PBEsol gives InGaPAs (#156) (+1.5% uniaxial strain along [0001]) a lattice constant a of 4.056 Å, a lattice constant c of 6.805 Å, a theoretical density of 4.974 g/cm3, a mean NN distance of 2.441 Å, a shortest P–neighbor distance in the first coordination shell of 2.379 Å and a longest P bond length in the first coordination shell of 2.523 Å.
rev-vdW-DF2 gives Ge2SbGaTe5 (#156) (+1.6% biaxial strain in the (0001) plane) a lattice constant a of 4.262 Å, a lattice constant c of 16.45 Å, a theoretical density of 6.255 g/cm3, a mean NN distance of 2.944 Å, a shortest Sb–neighbor distance in the first coordination shell of 3.015 Å and a longest Sb bond length in the first coordination shell of 3.203 Å.
PBE gives BaSnHf2O6 (#25) a lattice constant a of 4.176 Å, a length of lattice vector b of 8.349 Å, a lattice constant c of 4.201 Å, a theoretical density of 8.039 g/cm3 and a mean NN distance of 2.172 Å.
PBE gives ZrP2 (Pnma) (+3% uniaxial strain along [010]) a lattice constant a of 6.459 Å, a length of lattice vector b of 3.626 Å, a lattice constant c of 8.752 Å, a theoretical density of 4.964 g/cm3, a mean NN distance of 2.615 Å and a shortest Zr–neighbor distance in the first coordination shell of 2.709 Å. When ZrP2 (distorted PbCl2 type, orthorhombic, Pnma) is measured, a = 6.493, b = 3.512, c = 8.743 Å (Pnma setting, powder XRD, on the paper's own axes). When unstrained ZrP2 (Pnma) is measured, the density is 5.098 g/cm³ (X-ray).
PBE+U gives Eu2Mn2CoSi5 (#72) a lattice constant a of 9.804 Å, a length of lattice vector b of 12.14 Å and a lattice constant c of 5.568 Å.
PBEsol gives Sn6SiO8 (#186) a lattice constant a of 7.263 Å, a lattice constant c of 11.79 Å, a theoretical density of 5.356 g/cm3, a mean NN distance of 1.942 Å, a shortest Sn–neighbor distance in the first coordination shell of 2.070 Å and a longest Sn bond length in the first coordination shell of 2.097 Å. As measured, Sn6SiO8 (P63mc) has a = 7.374, c = 11.96 Å (diffraction).
r2SCAN gives Ruddlesden–Popper KLaTiO4 a lattice constant a of 3.839 Å, a lattice constant c of 13.49 Å, a theoretical density of 4.841 g/cm3 and a mean NN distance of 2.121 Å. Experiment gives it a = 3.842, c = 13.47 Å (298 K, X-ray powder diffraction).
PBEsol gives L12 Ag3In a lattice constant a of 4.140 Å, a theoretical density of 10.26 g/cm3 and a mean NN distance of 2.927 Å. As measured, it has a = 4.144 Å (diffraction).
PBEsol gives CrTaO4 (#109) (+1.6% biaxial strain in the (110) plane) a lattice constant a of 6.565 Å, a lattice constant c of 6.065 Å, a theoretical density of 7.551 g/cm3, a mean NN distance of 1.952 Å, a shortest Ta–neighbor distance in the first coordination shell of 1.932 Å and a longest Ta bond length in the first coordination shell of 2.043 Å.
PBE+U gives AgCuVF6 (#102) a lattice constant a of 4.975 Å and a lattice constant c of 9.970 Å.
r2SCAN gives In3AlN2P2 (#35) a lattice constant a of 7.425 Å, a length of lattice vector b of 7.639 Å, a lattice constant c of 5.273 Å, a theoretical density of 5.123 g/cm3 and a mean NN distance of 2.159 Å.
PBEsol predicts that AuZn2 (#139) has a lattice constant a of 3.301 Å, a lattice constant c of 8.244 Å, a theoretical density of 12.12 g/cm3, a mean NN distance of 2.699 Å, a shortest Au–neighbor distance in the first coordination shell of 2.719 Å and a longest Au bond length in the first coordination shell of 2.728 Å.
PBEsol gives GaAlN2 (R-3m) (-1% biaxial strain in the (0001) plane) a lattice constant a of 2.896 Å, a lattice constant c of 14.37 Å, a theoretical density of 5.952 g/cm3, a mean NN distance of 2.042 Å, a shortest N–neighbor distance in the first coordination shell of 2.028 Å and a longest N bond length in the first coordination shell of 2.086 Å.
PBEsol gives Sc2GaAlO6 (#187) (-2.4% biaxial strain in the (0001) plane) a lattice constant a of 3.176 Å, a lattice constant c of 11.88 Å, a theoretical density of 4.523 g/cm3, a mean NN distance of 1.929 Å, a shortest O–neighbor distance in the first coordination shell of 1.834 Å and a longest O bond length in the first coordination shell of 2.105 Å.
PBE gives ordered Hf0.5Zr0.5O2 (#123) a lattice constant a of 3.603 Å, a lattice constant c of 5.096 Å, a theoretical density of 8.378 g/cm3 and a mean NN distance of 2.202 Å.
PBEsol gives HfMoCN (#6) (+0.5% biaxial strain in the (001) plane) a lattice constant a of 5.287 Å, a length of lattice vector b of 5.840 Å, a lattice constant c of 5.265 Å, a theoretical density of 10.63 g/cm3, a mean NN distance of 2.084 Å and a shortest Hf–neighbor distance in the first coordination shell of 2.093 Å.
PBEsol predicts that Zr2Ag (#139) has a lattice constant a of 3.204 Å, a lattice constant c of 12.02 Å, a theoretical density of 7.815 g/cm3 and a mean NN distance of 2.991 Å. Experimentally, Zr2Ag (I4/mmm) has a = 3.246, c = 12.004 Å (MoSi2 type).
PBEsol predicts that Ba2TiSnO6 (#123) has a lattice constant a of 5.732 Å, a lattice constant c of 4.073 Å, a theoretical density of 6.667 g/cm3 and a mean NN distance of 2.169 Å.
PBE+D3(BJ) gives ordered GaTe0.5Se0.5 (#164) (-1.5% uniaxial strain along [1-100]) a lattice constant a of 3.893 Å, a lattice constant c of 16.31 Å, a theoretical density of 5.318 g/cm3, a mean NN distance of 2.510 Å, a shortest Se–neighbor distance in the first coordination shell of 2.512 Å and a longest Se bond length in the first coordination shell of 2.525 Å.
PBEsol gives ilmenite-type LiNbO3 (#148) a lattice constant a of 5.193 Å, a lattice constant c of 14.16 Å, a theoretical density of 4.456 g/cm3, a mean NN distance of 1.936 Å, a shortest Nb–neighbor distance in the first coordination shell of 1.887 Å and a longest Nb bond length in the first coordination shell of 2.118 Å. Measurements on it find a = 5.212, c = 14.356 Å (diffraction). Measurements on LiNbO3 (R3c) find a density of 4.7 g/cm³ (single crystal, Li-deficient).
PBE gives CaZrAg2Pb2 (#189) (at 4 GPa) a lattice constant a of 7.222 Å, a lattice constant c of 9.167 Å, a theoretical density of 9.160 g/cm3, a mean NN distance of 2.911 Å, a shortest Pb–neighbor distance in the first coordination shell of 2.811 Å and a longest Pb bond length in the first coordination shell of 3.210 Å.
PBE predicts that Cs2NiAs2 (#63) has a lattice constant a of 7.250 Å, a length of lattice vector b of 14.81 Å and a lattice constant c of 6.177 Å.
PBE predicts that Mg3CrAu10Hg2 (#25) has a lattice constant a of 4.812 Å, a length of lattice vector b of 11.79 Å and a lattice constant c of 5.131 Å.
PBEsol predicts that ScInAlN3 (Imm2) (+1.6% uniaxial strain along [001]) has a lattice constant a of 3.099 Å, a length of lattice vector b of 4.439 Å, a lattice constant c of 9.451 Å, a theoretical density of 5.843 g/cm3, a mean NN distance of 2.132 Å and a shortest Sc–neighbor distance in the first coordination shell of 2.150 Å.